| formula | space group | case | theory | result | measured |
|---|---|---|---|---|---|
| CaAl2O4 | P21 | - | a hybrid's calculation of manganese's light (HSE06 ΔSCF on r2SCAN+U's structure, scaled to measurement) | luminescence energy of divalent manganese 2.321 eV | - |
| MnCo₄Ba₅O₁₄ | P2₁, no. 4 | - | r2SCAN+U | V/N 13.8 Å^3/atom | - |
| CaRhBi | Pnma | - | r2SCAN+rVV10 | bulk modulus 83 GPa | - |
| TaSi | Cmcm | - | r²SCAN | E_form -0.44 eV/atom | - |
| Pt₄SrSi₄ | I422, no. 97 | (100)-oriented surface | r²SCAN | surface energy per unit area 1.11 J m-2 | - |
| Pd₆Ca₅Ge₆ | Im3̄m, no. 229 | - | r²SCAN | G-modulus 45 GPa; Young's modulus 114 GPa | - |
| Sr2Ir3O8 | R-3m | - | r²SCAN | V/N 14.1 Å^3/atom | - |
| L12 ZrAl3 | Pm-3m | - | r2SCAN+rVV10 | V/N 17.0 Å^3/atom | ZrAl3 (I4/mmm): volume = 17.26 Å³/atom (diffraction) |